In experiments on TeO2 (P41212), the optical gap is 3.5 eV. In experiments on TeO2 (alpha-TeO2 (paratellurite), P41212), the smallest direct gap is 3.79 eV (powder, diffuse reflectance spectroscopy). In experiments on TeO2 (tetragonal 422, P41212), the density is 5990 kg/m³, or 5.99 g/cm³. Calculations on γ-TeO2 in P212121 with HSE yield a calculated least direct gap of 4.58 eV, a calculated band gap with spin-orbit coupling of 4.12 eV, a density of 5.37 g/cm³ and an energy above competing phases of 11 meV/atom.

With r2SCAN+U, we obtain for Pt2TiO6 in Pnma a calculated least direct gap of 1.87 eV.

With HSE, we obtain for Al4V2O11 in P321 a calculated least direct gap of 4.63 eV.

With HSE, we obtain for CaMgMn2O4 in R-3m a calculated least direct gap of 3.74 eV.

With HSE, we obtain for Mg2Al3CrS8 in R-3m a calculated least direct gap of 3.09 eV.

With r²SCAN, we obtain for MgSi(BO3)2 in R-3 a calculated least direct gap of 6.94 eV.

Calculations on MgBeSi2C3 in P63/mmc with r2SCANh yield a calculated least direct gap of 3.86 eV, a density of 3.10 g/cm³ and an energy above competing phases of 94 meV/atom.

With r²SCAN, we obtain for molybdenum disilicide (MoSi2) in P6222 a calculated least direct gap of 0.26 eV.